{"formula": "InGa2Al2Sb5", "sg": "R3m, rhombohedral", "xc": "RPBE", "calculated smallest valence-to-conduction band gap at the same k-point [eV]": 0.241}
{"formula": "Hf3SnSe8", "sg": "P-3m1, trigonal", "xc": "PBE+D3(BJ)", "calculated smallest valence-to-conduction band gap at the same k-point [eV]": 0.958}
{"formula": "α-Ge3N4", "case": "under biaxial strain of +2% in the (0001) plane", "xc": "HSE06@PBE", "calculated smallest valence-to-conduction band gap at the same k-point [eV]": 3.237}
{"formula": "PbHgSe2", "sg": "Cm, monoclinic", "xc": "mBJ", "calculated smallest valence-to-conduction band gap at the same k-point [eV]": 1.365}
{"formula": "body-centered tetragonal ZnO", "measured": "ZnO (P63mc): band gap 3.2 eV (bulk)", "xc": "r²SCAN+D3(BJ)", "calculated smallest valence-to-conduction band gap at the same k-point [eV]": 1.142}
{"formula": "SnHfSiO6", "sg": "P2, monoclinic", "case": "P = 3 GPa", "xc": "HSE06@PBE", "calculated smallest valence-to-conduction band gap at the same k-point [eV]": 5.339}
{"formula": "Ta2O5", "sg": "Cmmm, orthorhombic", "case": "under biaxial strain of +2.25% in the (001) plane", "measured": "unstrained Ta2O5 (Amm2): band gap 4.0 eV (powder, diffuse reflectance)", "xc": "GW (G0W0 from PBE)", "calculated smallest valence-to-conduction band gap at the same k-point [eV]": 3.976}
{"formula": "ordered Hf0.5Ti0.5S2", "sg": "P-4m2, tetragonal", "case": "P = 16 GPa", "xc": "mBJ", "calculated smallest valence-to-conduction band gap at the same k-point [eV]": 0.954}
{"formula": "La2TiO5", "sg": "Pnma", "case": "+1% biaxial strain in the (001) plane", "xc": "r²SCAN", "calculated smallest valence-to-conduction band gap at the same k-point [eV]": 4.019}
{"formula": "2H-CuGaO2", "case": "under biaxial strain of -1.5% in the (0001) plane", "measured": "unstrained CuGaO2 (Pna21): band gap 1.47 eV (powder, diffuse reflectance absorption edge)", "xc": "PBEsol+D3(BJ)", "calculated smallest valence-to-conduction band gap at the same k-point [eV]": 1.653}
{"formula": "cubic BAs", "case": "under biaxial strain of +1% in the (001) plane", "measured": "unstrained BAs (zinc blende, F-43m): smallest direct gap 4.12 eV (300 K, spectroscopic ellipsometry)", "xc": "HSE06@PBE", "calculated smallest valence-to-conduction band gap at the same k-point [eV]": 3.883}
{"formula": "Al7Ga2P3As6", "sg": "Cm, monoclinic", "case": "-4.5% [100] uniaxial strain, lateral dimensions fixed", "xc": "HSE06@PBE", "calculated smallest valence-to-conduction band gap at the same k-point [eV]": 2.358}
{"formula": "SbGaAs2", "sg": "Pm, monoclinic", "xc": "HSE06", "calculated smallest valence-to-conduction band gap at the same k-point [eV]": 0.609}
{"formula": "cubic HfO2", "measured": "HfO2 (phase not stated): smallest direct gap 5.9 eV", "xc": "HSE03", "calculated smallest valence-to-conduction band gap at the same k-point [eV]": 5.241}
{"formula": "Pb2ZrTiO6", "sg": "I4/m, tetragonal", "xc": "r²SCAN0", "calculated smallest valence-to-conduction band gap at the same k-point [eV]": 4.715}
{"formula": "GeSi3", "sg": "P3m1", "xc": "GW (G0W0 from PBE)", "calculated smallest valence-to-conduction band gap at the same k-point [eV]": 1.206}
{"formula": "cubic PbZrO3", "sg": "Pm-3m, cubic", "case": "optimized from Pm-3m input geometry", "xc": "revTPSS", "calculated smallest valence-to-conduction band gap at the same k-point [eV]": 2.394}
{"formula": "vacancy-ordered double perovskite Rb2PtI6", "measured": "band gap 1.33 eV (powder)", "xc": "rSCAN", "calculated smallest valence-to-conduction band gap at the same k-point [eV]": 0.705}
{"formula": "Rb2Ni3S4", "sg": "Fmmm", "case": "-2.25% uniaxial strain along [010], other dimensions held", "xc": "HSE06", "calculated smallest valence-to-conduction band gap at the same k-point [eV]": 2.592}
{"formula": "ordered MoS0.5Se1.5", "sg": "P3m1, trigonal", "xc": "HSE06@PBE", "calculated smallest valence-to-conduction band gap at the same k-point [eV]": 1.725}
{"formula": "LiCuIn2Te4", "sg": "I-4, tetragonal", "xc": "PBE0+D4", "calculated smallest valence-to-conduction band gap at the same k-point [eV]": 1.993}
{"formula": "LaYO3", "sg": "P3m1, trigonal", "case": "under biaxial strain of +2.4% in the (0001) plane", "xc": "GW (G0W0 from PBE)", "calculated smallest valence-to-conduction band gap at the same k-point [eV]": 6.050}
{"formula": "SnBiSbS4", "case": "sheet", "xc": "PBEsol", "calculated smallest valence-to-conduction band gap at the same k-point [eV]": 0.915}
{"formula": "zinc blende Si0.5Ge0.5", "sg": "F-43m, cubic", "xc": "PBEsol", "calculated smallest valence-to-conduction band gap at the same k-point [eV]": 1.643}